Calculated properties

PET-OMat-S+D3(BJ) (machine-learned potential) predicts that zirconium molybdate (ZrMo2O8) in C2/m has a volume of 15.4 Å³ per atom. Experimentally, ZrMo2O8 (C2/c) has a volume of 13.00 Å³/atom (diffraction).
PET-OMat-S (machine-learned potential) predicts that Ni4ZnAl3 in P4/mmm has a volume of 12.0 Å³ per atom.
DFT-r2SCAN predicts that ordered Mg0.6Zn0.4Se in I-4m2 has a volume of 24.8 Å³ per atom.
MACE-MPA-0 (machine-learned potential) gives strontium carbonate (SrCO3) in P2_1/m a volume of 14.0 Å³ per atom. Experiment gives SrCO3 (Pnma) a volume of 12.95 Å³/atom (diffraction).
HISS+SOC predicts that Sc4AsS4 in I4/m has a volume of 20.0 Å³ per atom.
DFT-r2SCAN gives Al5PAsSb3 in Imm2 (at 1 GPa) a volume of 25.7 Å³ per atom.
DFT-r2SCAN gives Ba2SrInN in P4/mmm a volume of 33.0 Å³ per atom.
PET-OMAD-S (machine-learned potential) gives InGa2BSb3P in Cm a volume of 24.8 Å³ per atom.
DFT-PBEsol predicts that cubic BAs in F-43m has a volume of 13.6 Å³ per atom. When it is measured, the volume is 13.63 Å³/atom (diffraction).
DFT (LDA) gives Rb3NbSeTe3 in R3m (+2.4% biaxial strain in the (0001) plane) a volume of 38.4 Å³ per atom.
DFT-r2SCAN gives CuInSb in P4/nmm a volume of 22.2 Å³ per atom.
rVV10 predicts that B4P3N in Imm2 (+2% biaxial strain in the (010) plane) has a volume of 15.5 Å³ per atom.
EAM (force field) gives 2H-silver a volume of 17.1 Å³ per atom. Measurements on it find a volume of 17.81 Å³/atom (diffraction).
DFT-HSE06 gives CaZn2GaAl in F222 a volume of 19.4 Å³ per atom.
DFT-PBEsol gives RbK2ScCl6 in R-3 a volume of 31.4 Å³ per atom.
DFT-r2SCAN predicts that TiNb2Ni3 in P4/mmm has a volume of 13.7 Å³ per atom.